First-principles data

compound, symmetry, case, functional, remark, result, measured
C2HfMo3N2, "P3m1, trigonal", -, DFT (PBEsol), -, lowest optical phonon at the zone centre (negative if imaginary) 110.4 cm⁻¹, -
RuCo2Ag, P3m1, at 9 GPa, r2SCAN meta-GGA, -, net magnetic moment 0.84 μB/atom, -
Sc2SeS, R-3m, -, HISS, -, calculated band gap 0.00 eV, -
Sr2BiSbO6, R-3, -, SCAN+rVV10, -, calculated band gap 2.65 eV, -
Ti4Zn, "I4/mmm, tetragonal", "+2.4% biaxial strain in the (100) plane, other dimensions held", DFT-LDA, -, density of states within about 0.2 eV of the Fermi level 1.402 states/eV per atom, -
LiMn3S4F2, P-3m1, -, r2SCAN+rVV10, -, volume 15.8 Å³/atom, -
GaHf2N, "P63/mmc, hexagonal", -, PET-OMat-S (machine-learned potential), -, elastic constant C44 110.4 GPa; Poisson's ratio (Hill average) 0.247; longitudinal speed of sound in a polycrystal 4.889 km/s; transverse speed of sound in a polycrystal 2.835 km/s; elastic Debye temperature 375.1 K, -
B2 RuAl, Pm-3m, -4.5% uniaxial strain along [111], HSE06 hybrid DFT, -, volume 12.8 Å³/atom, unstrained RuAl (Pm-3m): volume = 13.39 Å³/atom (diffraction)
HNa2SbSr, "P4/mmm, tetragonal", -, DFT (PBEsol), -, calculated band gap 0.20 eV, -
ordered Zr0.5Ti3.5CN, "Imm2, orthorhombic", -, OFR2, -, formation energy -1.10 eV/atom, -
Ag3Zn, "I4/mmm, tetragonal", -, DFT (PBEsol), -, density of states within about 0.2 eV of the Fermi level 0.272 states/eV per atom; mean Fermi velocity 13.28 10⁵ m/s, -
AgBiF4, "P4/mmm, tetragonal", -, DFT-LDA, -, volume 14.2 Å³/atom, -
In2MnS2Se2, "P1, triclinic", on the lattice of MnGa2S2Se2, M08-HX, -, net magnetic moment 0.71 μB/atom, -
defect chalcopyrite Ga2MnSe4, -, -, DFT (PBEsol), -, lowest optical phonon at the zone centre (negative if imaginary) 70.28 cm⁻¹, -
BiGa2O8Ta, "Cmmm, orthorhombic", -, r2SCAN meta-GGA, doubtful, static dielectric constant 24.0, -
BaMg2P2, "P-3m1, trigonal", -, DFT (PBEsol), doubtful: two programs disagree under PBEsol, lattice thermal conductivity along the c axis at 300 K 5.480 W/(m K), -
Rb2MnCl4Br2, I4/mmm, -, MN15-L, -, largest spin moment on one atom 3.781 μB, -
ordered TiTa0.5Nb0.5C2, "P2/m, monoclinic", -, HSE06 hybrid DFT, -, density of states within about 0.2 eV of the Fermi level 0.253 states/eV per atom, -
O, "Cmcm, orthorhombic", -, B1WC, -, calculated smallest direct gap 2.406 eV, -
HfN2OTi, "I4mm, tetragonal", "+1.6% biaxial strain in the (110) plane, other dimensions held", DFT (PBEsol), -, calculated smallest direct gap 1.248 eV, -
InMg3, "P63/mmc, hexagonal", -, DFT (PBEsol), -, phonon-limited resistivity at 300 K 9.0 μΩ cm, -
GaIn3As2PSb, Cm, -, PET-OMat-S (machine-learned potential), -, volume 28.9 Å³/atom, -
B4N3P, "Pm, monoclinic", -, LAK, -, hole mass (harmonic mean over directions) 0.300 m_e, -
As2In6P3Sb, "P3m1, trigonal", -, PET-MAD-S 1.6 (machine-learned potential), without LO-TO splitting, highest zone-center phonon frequency 320 cm-1, -
Ta3Zn, "Pm-3n, cubic", -, BEEF-vdW, -, density of states within about 0.2 eV of the Fermi level 1.356 states/eV per atom, -
RbHgInF6, P312, on the lattice of RbHgScF6, DFT (PBEsol), -, calculated smallest direct gap 3.029 eV, -
ordered MgSe0.5Te0.5, "R3m, rhombohedral", -, r2SCAN+D3(BJ), -, calculated smallest direct gap 2.438 eV, -
CaSrZn, "P4/nmm, tetragonal", -, r2SCAN+D4, -, density of states within about 0.2 eV of the Fermi level 1.071 states/eV per atom, -
fct FePt, -, -, HISS, -, calculated band gap 0.00 eV, -
MoN6Ti4Zr, "P3m1, trigonal", -, HSE12, -, volume 9.7 Å³/atom, -
RbAlO2, I-42d, -, rVV10, -, hole mass (harmonic mean over directions) 1.852 m_e, -
α-SSn, -, -, r2SCAN50, -, calculated band gap 3.17 eV, "band gap = 1.05 eV (alpha-SSn, orthorhombic Pnma)"